Simulation summary

We ran r2SCAN meta-GGA on Ba3Sr4Hf6V2Sb2O17 (I4/mmm) and found that its V/N is 15.7 Å^3/atom.
When ZrMoGa3 (Cm) is calculated with r2SCAN meta-GGA, the V/N is 16.9 Å^3/atom.
When Y3N (R-3) is calculated with r2SCAN meta-GGA, the V/N is 24.4 Å^3/atom.
When BaY2SnSe6 (Pnnm) is calculated with r2SCAN meta-GGA, the V/N is 26.5 Å^3/atom.
We ran r2SCAN+U on V2MoO4 (Cc) and found that its V/N is 10.8 Å^3/atom.
We ran PBE0 on RbLiCl2 (P3121) and found that its V/N is 29.8 Å^3/atom.
We ran r2SCAN meta-GGA on Ti2NiGe2 (P63/mmc) and found that its V/N is 15.2 Å^3/atom.
When FeCuAsI (P4/nmm) is calculated with r2SCAN+rVV10, the V/N is 20.8 Å^3/atom.
We ran r2SCAN+U+rVV10 on CrReF7 (P21) and found that its V/N is 13.3 Å^3/atom.
When AlF (P3) is calculated with r2SCAN meta-GGA, the V/N is 12.9 Å^3/atom.
When high-temperature clinoenstatite (MgSiO3) (C2/c) is calculated with r2SCAN meta-GGA, the V/N is 10.8 Å^3/atom. Experiment gives MgSiO3 (Pbca) a volume of 10.39 Å³/atom (diffraction).
We ran r2SCAN meta-GGA on W2NiCu (P-3) and found that its V/N is 13.5 Å^3/atom.
We ran r2SCAN meta-GGA on La3MnN5 (I4/mcm) and found that its V/N is 14.7 Å^3/atom.
When Gd2TaO5 (P42/m) is calculated with r2SCAN meta-GGA, the V/N is 14.1 Å^3/atom.
We ran vdW-DF-cx on PdSeO3 (P21/m) and found that its V/N is 15.0 Å^3/atom. When it is measured, the volume is 15.14 Å³/atom (193 K, diffraction).
When BaFeNiP2 (I-4m2) is calculated with r2SCAN meta-GGA, the V/N is 18.6 Å^3/atom.
When Tl2Nb2O7 pyrochlore is calculated with r2SCAN meta-GGA, the V/N is 13.6 Å^3/atom.
When LaAl7V6O18 (R-3) is calculated with HSE06 hybrid DFT, the V/N is 9.6 Å^3/atom.
When YNi4PSe4 (R-3m) is calculated with r2SCAN+rVV10, the V/N is 18.6 Å^3/atom.
When Mg2MnH7 (P42nm) is calculated with r2SCAN meta-GGA, the V/N is 7.3 Å^3/atom.
When Mn4AlW2SiO12 (P-1) is calculated with r2SCAN+U, the V/N is 10.0 Å^3/atom.
When Sc3GaN4 (Pmn21) is calculated with r2SCAN meta-GGA, the V/N is 11.6 Å^3/atom.
We ran r2SCAN meta-GGA on RbW4O12 (Im-3m) and found that its V/N is 13.3 Å^3/atom.
We ran r2SCAN meta-GGA on LiMnBi (P4/nmm) and found that its V/N is 22.4 Å^3/atom.